Computed values

compound, space group, case, method, result, lab value
CdZn4S3Te2, Imm2, -, HISS+SOC, calculated band gap 1.89 eV, -
monoclinic Ni2SrF6, C2/m, -, TM, volume 13.8 Å³/atom, -
orthorhombic MoZr3Si2, Pmc21, "Cr_Mo, 1-in-4 replacement", DFT-PBEsol, substitution energy 1.05 eV, -
monoclinic Ga2Ni4La2Ca(110) surface, C2/m, film thickness 7.6 Å, DFT (LDA), density of states within about 0.2 eV of the Fermi level 0.672 states/eV per atom, -
tetragonal zirconium dioxide (ZrO2), P42/nmc, "Ru_Zr, 1-in-16 replacement", HSE03, calculated widest gap near the Fermi level 2.125 eV; calculated gap between filled and empty levels 2.125 eV; net spin moment of the cell 2 μB; largest spin moment on one atom 1.289 μB, "undoped ZrO2 (tetragonal, P42/nmc): band gap = 5.8 eV"
CuBS2, I-42d, -, DD-r²SCANH, calculated widest gap near the Fermi level 2.816 eV; calculated gap between filled and empty levels 2.816 eV, "band gap = 3.61 eV (powder, UV-Vis diffuse reflectance)"
hexagonal IrSr3N3, P63/m, "O_i[0], relative to the pure elements, supercell of 28 atoms", MACE-MPA-0 (machine-learned potential), formation energy -4.59 eV, -
monoclinic Al11RuY, C2/m, "Lu_Y, 1-in-4 replacement", DFT-HSE06, density of states within about 0.4 eV of the Fermi level 0.346 states/eV per atom, -